When CdS (greenockite, P63mc) is measured, the formation enthalpy is -161.9 kJ/mol (298.15 K). We ran r2SCAN+rVV10 on cadmium monosulfide in P-6m2, hexagonal (remark: doubtful: it includes the strain energy of another functional's geometry) and found that its heat of formation is -0.54 eV atom⁻¹.

In experiments on AuSn (P63/mmc), the volume is 22.35 Å³/atom (diffraction). We ran DFT-r2SCAN on AuSn in R-3m, rhombohedral and found that its volume per atom is 22.8 Å³/atom.

When Sc2O2Te in I4/mmm is calculated with DFT-PBEsol, the frequency of the lowest Γ-point optical mode (negative values denote imaginary frequencies) is 65.44 cm^-1.

When CrO3Ti in R32, rhombohedral is calculated with SevenNet-l3i5 (machine-learned potential), the frequency of the lowest Γ-point optical mode (negative values denote imaginary frequencies) is -81.70 cm^-1.